Simulation summary

r2SCAN + spin-orbit coupling run on Br2LaS2Sb (space group P21/c) finished: SOC-induced valence-band spin splitting = 0.00 meV, valence-band spin-splitting coefficient α = 0.00 eV Å, spin splitting ΔCB = 0.00 meV, conduction-band spin-splitting coefficient α = 0.00 eV Å
r²SCAN run on Ga2Sc2Y (space group P4/mbm) finished: volume-specific absorption cross-section σ_abs/V of a small sphere in H₂O (400–700 nm) = 20 μm²/μm³, volume-specific absorption cross-section σ_abs/V of a small sphere in H₂O (700–1350 nm) = 5.3 μm²/μm³
HSE06 run on ClS2SbSn (space group P21/m) finished: theoretical energy band gap = 1.60 eV
r²SCAN run on PdSbU (space group P63/mmc) finished: Pd-site Vzz = 7.46 ×10²¹ V/m², Pd quadrupolar asymmetry parameter ηQ = 0.11, Pd NQCC (absolute value) = 119 MHz, highest Pd NQR frequency = 35.6 MHz, Sb-site Vzz = -9.39 ×10²¹ V/m², Sb quadrupolar asymmetry parameter ηQ = 0.06
r2SCAN+rVV10 run on Pu2Se3 (plutonium(III) selenide) (space group Pnma) finished: net spin moment = 2.00 μB per atom
r²SCAN run on AlP2Pd8 (space group C2/m) finished: real part of the dielectric constant at a wavelength of 633 nm = -4.3, imaginary dielectric function ε2(633 nm) = 18
r²SCAN run on Y6ON5 (space group C2/m) finished: ρλ along the worst axis = 27.7 ×10⁻¹⁶ Ω m²
r²SCAN run on TbFe2Si2 (space group I4/mmm) finished: bulk modulus K = 131 GPa
r²SCAN run on MgAl2O4 (magnesium aluminium oxide) (space group Imma) finished: convex hull distance ΔE_hull = 39 meV per atom, cohesive energy per atom = 6.11 eV/atom, ρ_calc = 3.64 g cm⁻³; vs experimental value: MgAl2O4 (Fd-3m): cohesive energy = 6.101 eV per atom; MgAl2O4 (spinel, Fd-3m): density = 3.6 g/cm³ (298 K)
r²SCAN run on C3EuNa3O9 (space group Ama2) finished: VBM offset between the two spin channels = 0.36 eV, opposite-spin CBM relative to the overall CBM = 3.99 eV
r²SCAN run on Ni4ScSi4Zr2 (space group Immm) finished: ε2^inter(0.5 eV) = 33, ε2^inter(0.75 eV) = 26, ε2^inter(1 eV) = 22, ε2^inter(1.25 eV) = 24, ε2^inter(1.5 eV) = 26, ε2^inter(2 eV) = 20
r2SCAN + spin-orbit coupling run on CuGaSeTe (space group I212121) finished: r2SCAN-calculated gap including spin-orbit effects = 0.46 eV; vs experimental value: CuGaSeTe (I-42d): band gap = 1.4 eV (film, optical transmittance and reflectance)